DFT results

C15 HfZn2; PBEsol; V/N: 16 Å³/atom; vs measured: volume = 16.34 Å³/atom (diffraction)
NdNiPdAl3 (P6_3/mmc), (0001) biaxial strain, ε = -0.5%; PBEsol; V/N: 17 Å³/atom
NiRu (R-3m), (0001) biaxial strain, ε = +2.4%; r2SCAN; V/N: 13 Å³/atom
2H-SnS2; PBEsol+D3; V/N: 22 Å³/atom
HgZnPI (Pmm2), (001) biaxial strain, ε = -1%; PBEsol; V/N: 28 Å³/atom
MgCd4S3Se2 (Cm); SevenNet-0 (machine-learned potential); V/N: 22 Å³/atom
CSi7 (Amm2), (100) biaxial strain, ε = -1.2%; LDA; V/N: 17 Å³/atom
zinc-blende CdSe (F-43m), (001) biaxial strain, ε = +2%; bond-order (force field); V/N: 28 Å³/atom; vs measured: unstrained CdSe (P63mc): volume = 28.05 Å³/atom (diffraction)
Tl2Au2SnS4 (Ibam); PBEsol; V/N: 25 Å³/atom
BaCaTi2O6 (Imm2), +2% biaxial strain in the (001) plane; MACE-MPA-0+D3(BJ) (machine-learned potential); V/N: 13 Å³/atom
Mo2Fe2NiSi4 (P3m1); MACE-MPA-0 (machine-learned potential); V/N: 14 Å³/atom
WMoO6 (Cmmm), under 10 GPa pressure; PET-OMat-S (machine-learned potential); V/N: 15 Å³/atom
WC-type WN, (0001) biaxial strain, ε = +2.4%; optB88-vdW; V/N: 11 Å³/atom; vs measured: unstrained WN (P-6m2): volume = 10.23 Å³/atom (diffraction)
InGa6N2Sb5 (R3m); SevenNet-l3i5 (machine-learned potential); V/N: 25 Å³/atom
AuBiTe2O8 (P2), under 4 GPa pressure; SevenNet-0 (machine-learned potential); V/N: 14 Å³/atom
NiAg (R-3m); PBEsol; V/N: 14 Å³/atom
Hf2ZrTiO8 (P-4m2); PET-OMAD-S (machine-learned potential); V/N: 13 Å³/atom
SnGeTe2 (Imma); LDA; V/N: 28 Å³/atom
B2AlSb3 (Imm2); r2SCAN; V/N: 22 Å³/atom
NiAg2 (I4/mmm); MACE-MPA-0 (machine-learned potential); V/N: 16 Å³/atom
CrZrCN (R3m), -1% biaxial strain in the (0001) plane; r²SCAN+rVV10 (remark: not the ground state; doubtful); V/N: 11 Å³/atom
KYS2 (R-3m); PBE; V/N: 26 Å³/atom; vs measured: volume = 25.54 Å³/atom (293 K, diffraction)
GaAl3B2N6 (Cm); r²SCAN+rVV10; V/N: 11 Å³/atom
LuCdAlC2 (P-4m2); PBE; V/N: 16 Å³/atom
In2Ga2AlN5 (C222_1), uniaxially strained by -1% along [010]; GFN1-xTB (tight binding); V/N: 14 Å³/atom
HfSn2S5Se (P3m1); r²SCAN+D3(BJ); V/N: 23 Å³/atom
GeSi5N8 (I-4); LDA; V/N: 10 Å³/atom
K2AgGaH6 (Fm-3m); MACE-MPA-0 (machine-learned potential); V/N: 12 Å³/atom
Co3PtSi4 (R3), +1% uniaxial strain along [0001]; PET-OMat-S (machine-learned potential); V/N: 12 Å³/atom
SnSi2O6 (C222); PBEsol; V/N: 16 Å³/atom
InGa3Al2P6 (Pm), +1.5% uniaxial strain along [010]; GFN1-xTB (tight binding); V/N: 23 Å³/atom
Li5Cl4Br (I4/mmm), under 8 GPa pressure; PET-OMAD-S (machine-learned potential); V/N: 14 Å³/atom